- spinel Co₂MgO₄: r2SCAN modulus of elasticity in shear 84 GPa, E 222 GPa
- IrPtSe₃Te in P2/m, #10: r2SCAN net magnetization 0.00 Bohr magnetons per atom
- lithium oxide Li₂O in I4₁/amd, #141: r2SCAN electronic dielectric constant 2.63, minimum optical vibrational frequency 201 cm-1, highest zone-centre vibrational frequency including the LO shift 737 cm-1, reciprocal effective permittivity for polarons (1/ε∞ − 1/ε0) 0.184; vs expt.: Li2O (Fm-3m): electronic permittivity = 2.68 (infrared reflectivity)
- Hg₃Cd₃In intermetallic in I4mm, #107: r2SCAN calculated density 10.55 g/cm³, decomposition energy (negative if stable) 23 meV atom⁻¹, DOS(EF) 0.32 per eV per atom